[DFT (PBE)] Ni, (110)-cut slab, ~9 Å thick, outermost Ni replaced by Pt: average nearest-neighbour interatomic distance = 2.477 Å, thickness between the outermost atoms = 7.752 Å, nearest-neighbor distance between a substituted site and the rest of the film = 2.557 Å
[DFT (PBEsol)] La2CCl (11-20) (R-3m), t_film = 7.6 Å: density of states N(E) averaged over approximately E_F ± 0.2 eV = 0.729 states/eV per atom
[DFT (PBE)] Al3BP4 (Cm), neutral Al monovacancy (V_Al) (site 1 of 3), 32-atom cell, chemical potentials of the pure elements (remark: doubtful: the cell, or its vacuum, may be too small for this result): defect formation enthalpy ΔH_f = 2.98 eV
[PET-MAD-S 1.6 (machine-learned potential)] TiNbAl6 (C2/m), neutral Al vacancy (next to 8 Al, 2 Nb and 2 Ti), 24-atom cell, from the pure elements: defect formation enthalpy ΔH_f = 2.24 eV
[DFT-LDA] VTaC2 (R-3m), W substituting for V, 14.3% W: density of states N(E) averaged over approximately E_F ± 0.4 eV = 0.405 states/eV per atom
[r2SCAN meta-GGA] YTiGe (100) (P4/nmm), t_film = 6.0 Å (remark: doubtful: it includes the strain energy of another functional's geometry): surface energy = 1.71 J/m^2
[r2SCAN meta-GGA] SrCaH4, (010) film, about 14 Å thick (on the ordered crystal's own axes), with Br for the outermost H: ionization potential (IP) = 6.09 eV
[vdW-DF] GaAl2PAs2 (Pm), neutral P interstitial, 24-atom cell (remark: doubtful: the moment doesn't fit the electron count, so bands are partly filled on this k-mesh): net magnetic moment of the simulation cell (spin only) = 0.736 μ_B, largest single-site spin moment (m_max) = 0.202 μ_B
[DFT (PBEsol)] FeB-type TiSi (Pnma): formation energy per atom = -0.86 eV atom⁻¹; vs experimental value: formation enthalpy = -145 kJ/mol (direct reaction calorimetry)
[DFT-LDA] Hf4CN3 (Pm-3m): D_calc = 14.06 g cm⁻³, average nearest-neighbour interatomic distance = 2.246 Å, a = 4.493 Å, average bond length from C to its 6 closest atoms = 2.246 Å, average bond length from N to its 6 closest atoms = 2.246 Å
[PBE+D3(BJ)] 2H ε-GaSe: volume per atom = 24.5 Å3/atom; vs experimental value: volume = 24.14 Å³/atom (diffraction)
[EAM (force field)] Cu3Ni (Pm-3m), (111) surface, 8.2 Å film: surface energy = 2.20 J/m^2
[r2SCAN meta-GGA] In4Te3 (R-3m), In-site As (As_In) (next to 6 Te), 1-in-16 replacement: a = 4.377 Å, length of lattice vector c = 38.90 Å, ⟨d⟩ from the doped site to its 6 NNs = 3.129 Å, ΔV/V (per-atom volumes) = 0.146 %
[HSE06 hybrid DFT] InAlPAs (Pm): calculated max. energy gap near E_F = 1.803 eV, calculated occupied-unoccupied gap = 1.803 eV
[DFT (PBE)] Sc2YInAl2N6 (P1), neutral Sc monovacancy (V_Sc) (site 2 of 2), 36-atom cell, chemical potentials of the pure elements: defect formation enthalpy ΔH_f = 9.06 eV
[DFT-LDA] ordered InTe0.5Se0.5 (P63mc), two-dimensional crystal, 3 monolayers: cleaving energy = 0.16 J/m^2
[DFT (PBE)] MoGeSi (P21/m), (010) surface, 5.1 Å film: density of states N(E) averaged over approximately E_F ± 0.2 eV = 0.588 states/eV per atom
[DFT-LDA] CdHgAsI (11-20) (R3m), t_film = 9.2 Å: ionization potential (IP) = 5.53 eV
[DFT-LDA] TiCo6Ge6 (10-11) (P6/mmm), t_film = 7.6 Å: E_vac − E_F = 4.83 eV
[DFT (PBEsol)] TiNbO4, (100) film, about 10 Å thick ({110} on the underlying tetragonal axes) (remark: doubtful: a missing or small moment may come from starting with too little spin, or none): density of states N(E) averaged over approximately E_F ± 0.2 eV = 0.440 states/eV per atom
[rev-vdW-DF2] TaSnS2Se2 (Pm): softest optical mode frequency at q = 0 (negative if unstable) = 47.70 cm^-1
[DFT-LDA] Ge3Hf2SiN8 (C2): formation energy per atom = -0.98 eV atom⁻¹
[rev-vdW-DF2] ordered Ge1.5Sn1.5N4 (Pm), Ge-site Sb (Sb_Ge) (site 1 of 3), 1-in-6 replacement: calculated max. energy gap near E_F = 0.491 eV, calculated occupied-unoccupied gap = 0.000 eV
[DFT-LDA] PdNiSi (P31m), Cu substituting for Si (next to 3 Ni and 6 Pd), 1 in 9: a = 6.005 Å, length of lattice vector c = 3.457 Å, ⟨d⟩ from the doped site to its 9 NNs = 2.502 Å, ΔV/V (per-atom volumes) = 0.067 %
[DFT (PBEsol)] InAlNSb (11-20) (P3m1), t_film = 5.8 Å: average nearest-neighbour interatomic distance = 2.103 Å, film thickness measured between the outermost atomic centers = 4.968 Å, minimum interatomic distance = 1.799 Å
[HSE06@PBE] BiSbTe3, neutral Te vacancy (next to 2 Bi and 1 Sb) in a sheet, 20-atom cell (remark: doubtful): ionization potential (IP) = 4.78 eV
[HSE06@PBE] ZrMo2O8 (P-3m1), two-dimensional crystal, 2 monolayers: calculated lowest direct band-gap energy E_dir = 5.116 eV
[DFT (PBEsol)] MgCd2Hg3O6 (Cm): formation energy per atom = -0.87 eV atom⁻¹
[DFT (PBE)] PtCu2 (100) (C2/m), t_film = 4.0 Å: E_vac − E_F = 4.94 eV
[r2SCAN meta-GGA] Ti3CrN4 (P4/mmm): a = 2.989 Å, length of lattice vector c = 8.423 Å
[SevenNet-l3i5 (machine-learned potential)] TaMoGe2Si2 (100) (C2/m), t_film = 16.3 Å: surface energy = 0.89 J/m^2
[DFT (PBE)] RuWN2 (11-20) (P3m1), t_film = 5.6 Å: E_vac − E_F = 4.25 eV